When RhBi₇Si₈O₂₈ (P1) is calculated with r2SCAN, the modulus of rigidity (G) is 45 GPa and the tensile modulus is 117 GPa.

When AlTbSi₂O₇ (P2₁/c) is calculated with HSE06 (remark: 4f levels left out), the computed bandgap is 6.9 eV.

When layered MoLiO₂ (R-3m) is calculated with r2SCAN, the E_f is -2.0 eV per atom.

When A15 AuZr₃ is calculated with r2SCAN, the E_f is -0.4 eV per atom.

When the point defect Niᵢ in GeO (P2₁2₁2₁) is calculated with the study of a defect (r2SCAN, against HSE06's band edges), the defect formation energy at mid-gap under the most favorable growth conditions is 1.50 eV and the interstitial E_f at EF = Eg/2 (elemental chemical potential) is 0.97 eV.

When BiPbLi₆ (P4/mmm) is calculated with r2SCAN+rVV10, the elongation of the Wulff shape is 1.05, the Wulff shape flatness is 1, the proportion of the equilibrium particle surface occupied by the dominant facet type is 73 %, the surface energy weighted by Wulff facet area fractions is 0.643 J/m², the E_form (5 nm NP) is -0.391 eV per atom and the equilibrium morphology sphericity is 0.92.

When Ga4AlN5 (I-4m2) is calculated with G0W0 with spin-orbit coupling, the computed bandgap is 3.7 eV. When Al0.2Ga0.8N (alloy, wurtzite, P63mc) is measured, the band gap is 3.88 eV (film, 295 K, optical transmission).

We ran r2SCAN+rVV10 on Sr3WN4 (P-421c) and found that its E_f is -1.1 eV per atom.

We ran RPBE on a (110)-oriented CdRh₂Ge surface (Fm-3m) (slab: large) and found that its E_ads(H) from RPBE is -0.316 eV.

When CuNi₃Y₃ (Cmcm) is calculated with r2SCAN, the average volume per atom is 18 A^3/atom.

When GaFeMgO₄ (Imma) is calculated with HSE06, the maximum local magnetic moment is 4.07 μ_B and the saturation magnetization is 0.79 T.

We ran r2SCAN+rVV10 on Ba7B4Se13 (C2/c) and found that its modulus of rigidity (G) is 18 GPa and its tensile modulus is 46 GPa.

When In₅Te (Cm) is calculated with RPBE, the E_ads(H) from RPBE is 0.67 eV and the adsorption energy of OH calculated with the RPBE functional is 0.22 eV.

We ran an independent-particle absorption spectrum (r2SCAN+U, shifted to HSE06's gap) on MnCs₄F₆ (R-3c) (gap: HSE06, wavelength: 589, thickness: 500) and found that its computed offset of the absorption edge above Eg is 0.87 eV, its refractive index at a wavelength of 589 nm is 1.54 and its birefringence at 589 nm is 0.000.

When InScS₃ (I4₁/amd) is calculated with G0W0 with spin-orbit coupling, the computed bandgap is 2.8 eV.

When Ba₃Te₂O₉ (P6₃/mmc) is calculated with r2SCAN, the electronic part of the relative permittivity at the r²SCAN level is 3.57.

When CrNi4 (I4/m) is calculated with r2SCAN, the volumetric mass density is 8.81 g/cm³, the E_hull (compound itself excluded from the hull) is 45 meV atom⁻¹, the crystal binding energy relative to isolated atoms is 4.37 eV per atom and the DOS at EF is 1.38 per eV per atom.

We ran r2SCAN+rVV10 on RuCa₃₅N₁₂Te₁₈ (P1) and found that its computed bandgap is 1.0 eV.

We ran r2SCAN+rVV10 on Ni₂Te (P-3m1) and found that its energy per unit area required to peel a layer from the bulk is 27.9 meV/Å² and its exfoliation energy E_exf (dispersion term omitted) is 7.85 meV/Å².

We ran r2SCAN on the (11-20) surface of Mg2Rh3Bi (P-3m1) and found that its work function is 4.3 eV.

When Zn₅Tb₄Ge₆ (Cmc2₁) is calculated with RPBE, the adsorption energy of CH₃ calculated with the RPBE functional is 0.23 eV.

When ZnCu₂SiSeS₃ (P1) is calculated with r2SCAN+rVV10, the volumetric mass density is 4.45 g/cm³, the E_hull (compound itself excluded from the hull) is 4 meV atom⁻¹ and the crystal binding energy relative to isolated atoms is 3.95 eV per atom.

We ran r2SCAN on a (0001)-oriented In₂Ti₂N surface (R-3m) and found that its surface energy σ is 0.8 J/m².

When the point defect S_Cl in C₆H₄B₂N₂SeCl₆ (C2/c) is calculated with r2SCAN+rVV10, against HSE06's band edges, the EC − ED is 1.62 eV, the acceptor level position above Ev is 1.92 eV and the deepest defect level measured from the nearest band edge is 0.99 eV.

When a (100)-oriented Rh₂NiYB surface (P4/mmm) is calculated with RPA, on RPBE's structures, the E_ads(H) from the RPA is -0.62 eV, the E_ads^RPA(CO) is -1.90 eV and the atomic hydrogen adsorption energy minus CO adsorption energy within the random-phase approximation (RPA) is 1.28 eV.

When the point defect N_Te in ScSb₃Te₆ (R-3m) is calculated with a hydrogen-like model (on r2SCAN+rVV10's band mass) (remark: a hydrogen-like estimate), the acceptor level position above Ev is 0.00 eV and the deepest defect level measured from the nearest band edge is 0.00 eV.

When LiPd2Bi2 (P-6m2) is calculated with r2SCAN, the volumetric mass density is 10.66 g/cm³, the E_hull (compound itself excluded from the hull) is 91 meV atom⁻¹, the crystal binding energy relative to isolated atoms is 3.17 eV per atom and the DOS at EF is 0.41 per eV per atom.

When NH₄Be₂BO₃F₂ (R3) is calculated with r2SCAN+rVV10, the magnetic moment per atom is 0.0 μB per atom.

We ran r2SCAN+rVV10 on BaMg2Ga2N4 (P4/m) and found that its magnetic moment per atom is 0.0 μB per atom.

When Zr₃₆B₁₈N₁₈Cl (Cm) (non-spin-polarized) is calculated with r2SCAN, the E_f is -1.3 eV per atom.

When a (110)-oriented InY₃N surface (Pm-3m) is calculated with r2SCAN, the surface energy σ is 1.5 J/m².

When NiCa₁₆Si₇O₃₂ (P1) is calculated with r2SCAN (remark: the magnetic order is undecided), the magnetic moment per atom is 0.1 μB per atom.